formula, symmetry, case, theory, remark, result, measured
GeSb₂Te₄ (GST124), -, 2D sheet, SCAN, doubtful, E_vac − E_CBM 4.2 eV, -
orthorhombic Pb₃CdSn₂Se₆, Cmmm, -, WC, doubtful, DOS near EF (about ±0.4 eV) 0.070 states/eV per atom, -
GeSi5C6, P3m1, at 2 GPa, GFN1-xTB (tight binding), -, CBM effective mass 0.64 m_e, -
GeSi2O6, C2, +2% biaxial strain in the (001) plane, rigid-ion Morse (force field), -, strain-induced change in total energy 2.467 meV atom⁻¹; mean biaxial stress (tension positive) 1.426 GPa, -
Mg2Pb2As3P, R3m, -, r2SCAN, -, E_f -0.2 eV per atom, -
MgHg3O4, Pm, -, PBE, doubtful: it includes the strain energy of another functional's geometry, E_f -0.7 eV per atom, -
magnesiochromite (magnesium chromite), -, -, PET-OMat-S (machine-learned potential), not the ground state, volume per atom 11 Å3/atom, "volume 10.32 Å³/atom (293 K, diffraction)"
monoclinic CdMnS₂, Cm, -, PET-OMat-S+D3(BJ) (machine-learned potential), -, volume per atom 23 Å3/atom, -